Calculated properties

smithsonite (ZnCO3) was studied in MS2, where its V/N equals 9.3 A^3/atom. In the lab, it shows a volume of 9.39 Å³/atom (diffraction).
Within revPBE, Heusler alloy Ru2TiGe is found to have a ΔHf of -0.67 eV per atom.
Within revPBE, spinel MnCr2S4 is found to have a lattice parameter along the a axis of 10.164 Å. In the lab, it shows a = 10.07 Å (spinel).
hexagonal RbSc(SeO3)2 in P63mc, hexagonal was studied in B3LYP, where its lattice parameter along the a axis equals 5.654 Å and its c lattice constant equals 12.911 Å. In experiments on it, a = 5.593, c = 12.233 Å (298 K, diffraction).
Within LAK, monoclinic Cs2SnP2Se6 in P21/c, monoclinic (remark: it relaxed far from the starting structure) is found to have a lattice parameter along the a axis of 10.299 Å, a unit-cell edge length b of 12.799 Å, a c lattice constant of 11.780 Å and a ∠(a, c) of 94.01 degrees.
cubic C in Fd-3m, cubic (on the r2SCAN structure) was studied in G0W0 and the Wannier-Mott model, for the lowest exciton, which may be dark or indirect (remark: estimated for the indirect exciton, with the direct one at 7.53 eV, and with the binding by the Wannier–Mott model), where its calculated optical gap equals 5.69 eV. In experiments on it, the band gap is 5.47 eV (diamond II).
double perovskite Ba2MgWO6 in Fm-3m was studied in r2SCAN+rVV10, where its static relative permittivity equals 19.5. Measurements on it find a static permittivity of 19 (complex perovskite, at microwave frequency).
trigonal FeBr2 in P-3m1, trigonal was studied in r2SCAN+U+rVV10, where its V/N equals 25.5 A^3/atom. When it is measured, the volume is 25.63 Å³/atom (293 K, diffraction).
alpha-Sr was studied in DFT (LDA), where its P-wave velocity equals 2.89 km/s, its transverse sound velocity vt equals 1.65 km/s and its Debye temperature θD equals 138 K. When it is measured, the longitudinal speed of sound is 2.7 km/s, the transverse speed of sound is 1.45 km/s and the Debye temperature is 147 K (fcc).
Within r2SCANh, cubic Sr(NO3)2 in Pa-3, cubic is found to have a ΔHf of -1.15 eV per atom. When it is measured, the formation enthalpy is -978 kJ/mol (298 K).
Within PBE0, ZnCr2Se4 in Fd-3m is found to have a total magnetic moment per atom of 0.86 Bohr magnetons per atom. When it is measured, the saturation moment per atom is 0.82 μB (spinel, in a saturating field, 5 K, magnetometry).
Within MS2, HoVO4 in I41/amd is found to have an elastic stiffness c33 of 316 GPa, an elastic stiffness c44 of 46.2 GPa and an elastic stiffness c66 of 19.6 GPa. As measured, it has a C33 of 310.5 GPa, a C44 of 48.5 GPa and a C66 of 16.1 GPa.